First-principles data

r²SCAN+rVV10 gives Cl4 Lu1 Na1 (Pbcn) a highest phonon frequency of 305 cm-1, a highest longitudinal phonon frequency at gamma of 305 cm-1, a mean phonon frequency of 152 cm-1, a Debye temperature of the mean phonon frequency of 292 K, a widest phonon gap of 0 cm-1 and a zero point energy of 28.3 meV/atom. r²SCAN+SOC predicts that electrons in BaSr3Ge2 (Pmc21) (remark: The undoped crystal's own electrons and holes change the coefficient by 10 μV/K or more up to 10¹⁸ per cm³ at 600 K and up to 10¹⁹ at 900 K, and the second set's often at heavier doping and lower temperature too. Those values hang on the gap, and on giving electrons and holes the same relaxation time. r2SCAN usually makes a gap too narrow. HSE06 gives these bands a gap of 0.54 eV) has a highest power factor over relaxation time (300 K) of 4.1 ×10¹⁰ W/(m K² s), a highest power factor over relaxation time (600 K) of 12 ×10¹⁰ W/(m K² s) and a highest power factor over relaxation time (900 K) of 18 ×10¹⁰ W/(m K² s). DFT-r2SCAN gives Ba1 O4 Sn3 (P-62c) (evaluated at temperature T = 300 K) a median speed (heat carriers along the worst direction) of 1.3 km/s and a median lifetime (heat carriers along the worst direction) of 36 ps. r²SCAN+SOC predicts that mobile holes (h⁺) in Ag1 Bi1 S3 Sn1 (P21/m) (remark: The undoped crystal's own electrons and holes change the coefficient by 10 μV/K or more up to 10¹⁸ per cm³ at 900 K, and the second set's often at heavier doping and lower temperature too. Those values hang on the gap, and on giving electrons and holes the same relaxation time. r2SCAN usually makes a gap too narrow. HSE06 gives these bands a gap of 1.23 eV) has a Seebeck coefficient at 600 K (doping 1e+18 per cm³) of 618 μV/K, a Seebeck coefficient at 600 K (doping 1e+19 per cm³) of 421 μV/K, a Seebeck coefficient at 600 K (doping 1e+20 per cm³) of 232 μV/K and a Seebeck coefficient at 600 K (doping 1e+21 per cm³) of 83 μV/K. DFT-r2SCAN predicts that Mn2 S4 Sn1 (Cmmm) has a percent change of axes for 1 percent of volume (a) of 0.45, a percent change of axes for 1 percent of volume (b) of 0.32 and a percent change of axes for 1 percent of volume (c) of 0.24. DFT-r2SCAN gives Hf1 O2 (Pbcn) (remark: without LO-TO splitting) a highest zone-center phonon frequency of 787 cm⁻¹. Experiment gives Hf1 O2 (P21/c) a highest zone-centre phonon of 773 cm⁻¹ (Raman scattering). r²SCAN+rVV10 gives wurtz-stannite Ag2CdSnS4 an isochoric specific heat at 298 K of 0.321 J/(g K). r²SCAN+U predicts that BaFe2(SeO3)4 (P2/c) (at 300 K) has a frequency below which heat is carried in 100 nm grains (50%) of 54 cm-1 and a frequency below which heat is carried in 100 nm grains (90%) of 246 cm-1. DFT-r2SCAN gives half-Heusler ScNiSb (F-43m) a largest shear thickness coupling k2 of 0.0 %, a largest clamped film e31f of 0.04 C/m² and a largest harvesting figure of 0 GPa. r²SCAN+SOC predicts that free carriers (electrons) in Al1 As2 O7 Rb1 (P-1) has a Seebeck coefficient at 600 K (doping 1e+18 per cm³) of -494 μV/K, a Seebeck coefficient at 600 K (doping 1e+19 per cm³) of -298 μV/K and a Seebeck coefficient at 600 K (doping 1e+20 per cm³) of -125 μV/K. DFT-r2SCAN predicts that ZnMo2O7 (P21) has a powder d of 1.13 pm/V, a largest d with pump and harmonic polarised alike of 2.34 pm/V and a Miller ratio of 0.118 pm/V. DFT-HSE06 gives Ba1 K1 Mn1 O4 (Pnma) an electronic permittivity of 3.30, a refractive index of 1.82, a birefringence of 0.052, a reflectance below the gap of 0.084 and an electronic polarisability of 12.0 Å³ per formula unit. DFT-r2SCAN gives Ru7 Ta1 (P-6m2) (evaluated at temperature T = 600 K) (remark: metallic, and in good metals electrons carry most of the heat; by r2SCAN, their part is 31 W/(m K) at 300 K; the lattice part leaves out scattering by electrons, so may be too high) a lattice thermal conductivity of 6.1 W/(m K), an isotopically pure lattice thermal conductivity of 6.5 W/(m K), a lattice thermal conductivity in 100 nm grains of 5.0 W/(m K), a lattice thermal diffusivity of 2.1 mm²/s, an isochoric heat capacity of 2.91 MJ/(m³ K) and a heat capacity weighted anharmonic linewidth percent of frequency of 0.81. r²SCAN and HSE06 predicts that Gd2 O7 Ti2 (C2/m) has a static dielectric constant of 13.9. DFT-r2SCAN gives Ba2 O6 Pt1 Ti1 (Fm-3m) (evaluated at temperature T = 600 K) a frequency below which heat is carried in 100 nm grains (50%) of 86 cm-1 and a frequency below which heat is carried in 100 nm grains (90%) of 287 cm-1. DFT-r2SCAN gives Hf2Au (I4/mmm) a plasma energy of 3.8 eV, a root mean square Fermi speed of 0.65 ×10⁶ m/s, a coupling weighted logarithmic mean phonon energy of 7.5 meV, a coupling weighted root mean square phonon energy of 9.7 meV, a lambda times mean square phonon energy of 25 meV² and a phonon energy below which half of lambda lies of 7.2 meV.